Ge$_2$Si$_3$ in C2/m, (100) face, H-terminated 5.7 Å slab by HSE06@PBE => computed lowest direct bandgap 2.301 eV
PbI$_2$ in P6$_3$mc, sheet, 2 layers thick by HSE06@PBE => computed lowest direct bandgap 3.117 eV; vs observed: bulk PbI2 (4-layer polytype, P63mc): band gap 2.56 eV (4.2 K)